Simulation summary

- Al4P3As (Amm2), ε_biax = -1.2% in the (001) plane: LDA average volume per atom 20.5 Å^3/atom
- AlGa2P3O12 (C2), +2% uniaxial strain along [010]: PET-OMat-S (machine-learned potential) average volume per atom 13.8 Å^3/atom
- SrCu2P2O6 (I4/mcm): WC average volume per atom 13.5 Å^3/atom
- CaCuP (P6_3/mmc): PET-OMAD-S (machine-learned potential) average volume per atom 17.8 Å^3/atom
- Zr10Al3Sb3 (P-62m): GGA-PBE average volume per atom 21.8 Å^3/atom
- Cd2SnGeAs4 (I-4): r²SCAN average volume per atom 26.8 Å^3/atom
- Li2TaNbO6 (R-3), +3% biaxial strain in the (0001) plane: GGA-PBEsol average volume per atom 11.0 Å^3/atom
- LiPt2Sn (P6_3/mmc), ε_biax = +1.5% in the (0001) plane: r²SCAN average volume per atom 17.9 Å^3/atom
- Pb4MgSe3Te2 (R3m): GGA-PBE average volume per atom 30.2 Å^3/atom
- magnesium silicon nitride (MgSiN2) (R3m): LDA average volume per atom 10.7 Å^3/atom
- HfSi5C6 (P3m1): GFN1-xTB (tight binding) average volume per atom 12.1 Å^3/atom
- WMoS2Se2 (P-6m2), ε_biax = -0.5% in the (0001) plane: PET-OMAD-S+D3(BJ) (machine-learned potential) average volume per atom 17.4 Å^3/atom
- Sr2TiPbO6 (P4/mmm): GGA-PBE average volume per atom 14.0 Å^3/atom
- kappa-aluminum oxide, ε_biax = -2% in the (001) plane: rigid-ion Morse (force field) average volume per atom 8.5 Å^3/atom; vs experiment: unstrained Al2O3 (Pna21): volume = 8.97 Å³/atom (diffraction)
- Sr2HfRuO6 (P4/mmm): SevenNet-l3i5 (machine-learned potential) average volume per atom 13.3 Å^3/atom
- CdZn3Te4 (P3m1), +0.5% uniaxial strain along [0001]: GGA-PBE average volume per atom 31.0 Å^3/atom
- SnGeSSe (Pmc21), +1% biaxial strain in the (001) plane: optB88-vdW average volume per atom 26.6 Å^3/atom
- Zn2InAl3O8 (Cm): MACE-MPA-0+D3(BJ) (machine-learned potential) average volume per atom 10.6 Å^3/atom
- TiNiGeSi (Pm), ε_biax = +0.8% in the (001) plane: GGA-PBEsol average volume per atom 14.0 Å^3/atom
- GaB2N2As (P3m1): r²SCAN average volume per atom 10.4 Å^3/atom
- Ca2PbSnO6 (P4/mmm): SevenNet-l3i5 (machine-learned potential) average volume per atom 14.4 Å^3/atom
- TaNb (P4/nmm), ordered, space group P4/nmm, 75% unlike pairs: PET-OMat-S (machine-learned potential) average volume per atom 18.3 Å^3/atom
- In2CTe (R3m), ε_biax = +1% in the (0001) plane: PET-MAD-S 1.6 (machine-learned potential) average volume per atom 25.1 Å^3/atom
- YInN2 (I41/amd): GGA-PBE average volume per atom 14.0 Å^3/atom